Calculated properties

DFT-r2SCAN gives B2CCeRu2 in I4/mmm a cell volume per atom of 12.6 Å³ per atom.
In experiments on NdCrO4 (I41/amd), the volume is 13.99 Å³/atom (diffraction). DFT-PBE gives NdCrO4 (neodymium chromate(V)) in I41/amd a cell volume per atom of 14.7 Å³ per atom.
DFT-r2SCAN predicts that Cr2H6Na in Fm-3m has a cell volume per atom of 10.0 Å³ per atom.
DFT-r2SCAN predicts that FeGeSr in P21/m has a cell volume per atom of 25.1 Å³ per atom.
DFT-r2SCAN gives AlCo2Ni in P4/mmm a cell volume per atom of 11.3 Å³ per atom.
DFT-r2SCAN gives LiBaP7 in P-1 a cell volume per atom of 28.1 Å³ per atom.
r2SCAN+rVV10 predicts that BeHfZn in P63/mmc has a cell volume per atom of 14.7 Å³ per atom.
Experimentally, ScOF (P21/c) has a volume of 11.46 Å³/atom (diffraction). r2SCAN+rVV10 gives baddeleyite-type scandium oxyfluoride a cell volume per atom of 11.3 Å³ per atom.